First-principles data

| Compound | Space group | Theory | Result | experiment |
|---|---|---|---|---|
| rhombohedral CsGeBr3 | - | r2SCAN | density 4.063 g/cm³; mean distance to the nearest neighbour 2.829 Å; lattice constant a 7.927 Å; lattice constant c 10.03 Å; mean distance from Br to its nearest neighbour 2.544 Å | a = 7.905, c = 9.976 Å (powder X-ray diffraction) |
| CaPbMg4S6O24 | P-3 | r2SCAN | density 3.382 g/cm³; mean distance to the nearest neighbour 1.584 Å; lattice constant a 8.357 Å; lattice constant c 7.476 Å; mean distance from Ca to its 6 nearest neighbours 2.360 Å; mean distance from Pb to its 6 nearest neighbours 2.560 Å | - |
| ordered In0.25Ga0.75N | P-43m | PBEsol | density 6.402 g/cm³; mean distance to the nearest neighbour 1.984 Å; lattice constant a 4.619 Å; mean distance from In to its 4 nearest neighbours 2.116 Å; mean distance from Ga to its 4 nearest neighbours 1.965 Å | - |
| Cd6Te5S | P31m | PBEsol | density 5.732 g/cm³; mean distance to the nearest neighbour 2.692 Å; lattice constant a 7.804 Å; lattice constant c 7.384 Å; mean distance from S to its 4 nearest neighbours 2.551 Å; mean distance from Te to its 4 nearest neighbours 2.809 Å | - |
| CuAg7Cd4 | P-3m1 | PBE | density 9.087 g/cm³; mean distance to the nearest neighbour 2.785 Å; lattice constant a 5.617 Å; lattice constant c 8.481 Å; mean distance from Cu to its 6 nearest neighbours 2.614 Å; mean distance from Ag to its 6 nearest neighbours 2.769 Å | - |
| YInAl2O6 | R3 | PBE | density 5.226 g/cm³; mean distance to the nearest neighbour 1.998 Å; lattice constant a 5.315 Å; lattice constant c 13.78 Å; mean distance from In to its 6 nearest neighbours 2.202 Å; mean distance from Y to its 6 nearest neighbours 2.289 Å | - |
| ScInGa3AlN6 | Cm | PBEsol | density 5.395 g/cm³; mean distance to the nearest neighbour 1.949 Å; lattice constant a 17.09 Å; lattice constant b 3.258 Å; lattice constant c 5.598 Å; β of the conventional cell 108.6 ° | - |
| HfZrBr6Cl2 | P1 | PBE+D3(BJ) | density 4.370 g/cm³; mean distance to the nearest neighbour 2.497 Å; lattice constant a 6.448 Å; lattice constant b 6.609 Å; lattice constant c 7.707 Å; mean distance from Cl to its nearest neighbour 2.416 Å | - |